First-principles data

PBE+D3(BJ) run on GaNbS₄ (P6̄m2) finished: density of states within about 0.2 eV of the Fermi level = 1.005 states/eV per atom
LDA run on MgGeO₂ (P4/nmm) (remark: doubtful; without LO-TO splitting) finished: highest zone-center phonon frequency = 760 cm⁻¹
rev-vdW-DF2 run on paraelectric LiNbO₃, -1.5% biaxial strain in the (0001) plane finished: volume = 10.7 Å³ per atom [measured: unstrained LiNbO3 (R-3c): volume 10.29 Å³/atom (diffraction)]
rVV10 run on Pb₂HfZrO₆ (P4/mmm) finished: computed band gap = 2.36 eV
PET-OMat-S (machine-learned potential) run on Hg2SnS3 (P-3m1) finished: bulk modulus = 60 GPa
PBEsol run on SnSi7C8 (Pm), +6.75% shear strain between [010] and [001] finished: computed band gap = 1.23 eV
revTPSS run on Bi₂TiAlO₆ (Fm3̄m), at 3 GPa (remark: doubtful) finished: density of states within about 0.2 eV of the Fermi level = 0.323 states/eV per atom
PBE run on CsSrFe₄As₄ (C2/m) (remark: doubtful: it includes the strain energy of another functional's geometry) finished: formation energy = -0.35 eV per atom
TPSS run on CoZnO2 (P3m1), +1.5% biaxial strain in the (0001) plane (remark: not the ground state) finished: computed band gap = 0.00 eV
TPSS run on WRh₃ (P6₃/mmc) finished: density of states within about 0.2 eV of the Fermi level = 0.770 states/eV per atom
PBEsol run on LiInS₂ (P3m1) finished: computed smallest direct gap = 0.642 eV [measured: LiInS2 (orthorhombic, Pna21): band gap 3.57 eV (direct)]
r2SCAN run on Hf3Ti5N8 (P2/m), +3% biaxial strain in the (001) plane finished: longest distance from Ti to its first shell of neighbours = 2.271 Å, strain normal to the (001) plane = -2.013 %
MACE-MPA-0 (machine-learned potential) run on FeTeSe (Pmn2₁) (remark: without LO-TO splitting) finished: highest zone-center phonon frequency = 242 cm⁻¹
LDA run on TiSi (Cmmm), +1.5% biaxial strain in the (001) plane finished: longest distance from Si to its first shell of neighbours = 2.785 Å, strain normal to the (001) plane = -1.325 %
PBE run on HfVTi₂O₈ (P422) finished: density = 6.252 g/cm³, mean distance to the nearest neighbour = 1.926 Å, lattice constant a = 4.986 Å, lattice constant c = 4.841 Å, mean distance from the V site to its 8 nearest neighbours = 2.112 Å
PBE run on Zn3InGaO6 (R3m), at 10 GPa finished: change in volume = -5.856 %
optB86b-vdW run on LuGe2 (Cmmm), -1% biaxial strain in the (100) plane finished: density of states within about 0.2 eV of the Fermi level = 0.359 states/eV per atom
PBEsol run on Sc₃GaN₄ (R3̄m), -3.6% biaxial strain in the (0001) plane finished: volume = 10.2 Å³ per atom
HSEsol run on YLuO₃ (P3m1), P3m1 order with 17% unlike pairs finished: computed band gap = 5.46 eV
PBEsol run on K2TiMoO6 (Amm2) finished: density = 4.228 g/cm³, mean distance to the nearest neighbour = 1.968 Å, lattice constant a = 7.748 Å, lattice constant b = 5.657 Å, lattice constant c = 5.699 Å, mean distance from the Mo site to its 4 nearest neighbours = 1.816 Å
PBE run on SrCdPF (P4/nmm), on the lattice of BaCdPF (remark: doubtful) finished: mean electronic relative permittivity = 7.752, long-wavelength refractive index (mean over directions) = 2.784
mBJ run on KBe₂BO₃F₂ (R32), -0.8% uniaxial strain along [11-20] finished: computed band gap = 10.14 eV [measured: unstrained KBe2BO3F2 (R32): optical gap 8.43 eV (UV absorption edge)]
PET-OMat-S (machine-learned potential) run on MgCdSn2O4 (P3m1) (remark: without LO-TO splitting) finished: highest zone-center phonon frequency = 543 cm⁻¹
PBEsol run on WMoNbO9 (P4mm), on the lattice of WMoIrO9 finished: density of states within about 0.4 eV of the Fermi level = 0.318 states/eV per atom
PBEsol+D3(BJ) run on Ga₂TeSe (P6̄m2), +0.8% uniaxial strain along [1-100] finished: volume = 25.8 Å³ per atom
SCAN run on C15 ZrV₂ (Fd3̄m) finished: volume = 16.3 Å³ per atom [measured: volume 17.15 Å³/atom (diffraction)]
PBE0@PBE run on InB₃N₂P₂ (Imm2) finished: computed smallest direct gap = 1.832 eV
MACE-MPA-0 (machine-learned potential) run on LiBaGaP₂ (I4̄m2), -1% uniaxial strain along [001] finished: volume = 21.8 Å³ per atom
PBEsol run on ScTaInC (P3m1), P3m1 order with 33% unlike pairs finished: volume = 16.3 Å³ per atom
PBE run on ScIn₃C₃ (P6₃/mmc) finished: bulk modulus = 112 GPa
PBE run on Mg₂OsH₆ (Fm3̄m), +3% biaxial strain in the (111) plane finished: computed smallest direct gap = 3.283 eV
MACE-MPA-0 (machine-learned potential) run on InAlPSb (R3m) finished: formation energy = -0.24 eV per atom